Calculated properties

Q: What does DFT-LDA give for TlLaHgBr₆ [P312, #149] (P = 1 GPa)?
A: The volume is 32.6 Å³ per atom.

Q: What does r2SCAN+D3(BJ) give for Ir3P3I5Cl [P31m]?
A: The highest zone-centre vibration of the computed cell is 486.6 cm⁻¹.

Task: estimate the DFT (PBEsol) result for Rb₂YScSeS₃ [Pm, #6].
Answer: energy of formation -1.80 eV per atom

Q: What does DFT (PBEsol) give for HfCu₃Se₄ [P-43m, #215]?
A: The density of states within about 0.4 eV of the Fermi level is 0.658 states/eV per atom, the shear modulus (Hill average) is 17.69 GPa, the Young's modulus (Hill average) is 45.52 GPa, the elastic constant C11 is 71.89 GPa, the elastic constant C12 is 17.33 GPa and the elastic constant C44 is 13.15 GPa.

Q: What does DFT (PBEsol) give for Sr₂PN [Cm, #8]?
A: The bulk modulus is 35 GPa.

When YB2C2 (P4/mbm) is measured, the shear modulus is 87 GPa (polycrystal) and the Young's modulus is 207 GPa (polycrystal).
Task: estimate the DFT (PBEsol) result for YB2C2 [I4/mcm].
Answer: density of states within about 0.2 eV of the Fermi level 0.171 states/eV per atom, shear modulus (Hill average) 123.5 GPa, Young's modulus (Hill average) 303.0 GPa, elastic constant C11 525.5 GPa, elastic constant C12 221.3 GPa and elastic constant C13 42.09 GPa

Task: estimate the MACE-MPA-0 (machine-learned potential) result for Zn₂AlBiO₆ [R3, #146] (remark: without LO-TO splitting).
Answer: top optical phonon 566 cm⁻¹

Q: What does r2SCAN meta-GGA give for HgBe₃S₂Se₂ [Pmm2, #25]?
A: The energy of formation is -0.81 eV per atom.

Task: estimate the r2SCAN meta-GGA result for In2Al2PAs3 [P-4m2].
Answer: bulk modulus 70 GPa

Task: estimate the PET-OMAD-S (machine-learned potential) result for Hf2Nb3Pt [R-3m].
Answer: elastic constant C44 56.27 GPa, Poisson's ratio (Hill average) 0.349, longitudinal speed of sound in a polycrystal 4.299 km/s, transverse speed of sound in a polycrystal 2.071 km/s and elastic Debye temperature 261.7 K

Task: estimate the DFT (PBEsol) result for ZnLaRu2Ge2 [P4mm] (remark: without LO-TO splitting).
Answer: top optical phonon 287 cm⁻¹

Q: What does DFT (PBEsol) give for Zr₂TiAu [P4/mmm, #123] (-0.8% biaxial strain parallel to (100))?
A: The volume is 19.2 Å³ per atom.

Task: estimate the PET-OMAD-S (machine-learned potential) result for Li₄HgP₂ [R-3m, #166].
Answer: energy of formation -0.55 eV per atom

Q: What does MACE-MPA-0+D3(BJ) (machine-learned potential) give for AgAlSnTeS3 [P1]?
A: The energy of formation is -0.53 eV per atom.

Task: estimate the WC result for BeZnS₂ [P3m1, #156].
Answer: energy of formation -0.93 eV per atom

Task: estimate the DFT-LDA result for CaGe₃S₄ [Pm, #6] (+1.2% biaxial strain parallel to (010)).
Answer: mean in-plane stress, positive in tension 0.958 GPa